Experiment gives SrSe (Fm-3m) a bulk modulus of 45.2 GPa (powder). PET-OMAD-S+D3(BJ) (machine-learned potential) predicts that rock-salt SrSe (#225) has a bulk elastic modulus of 53 GPa.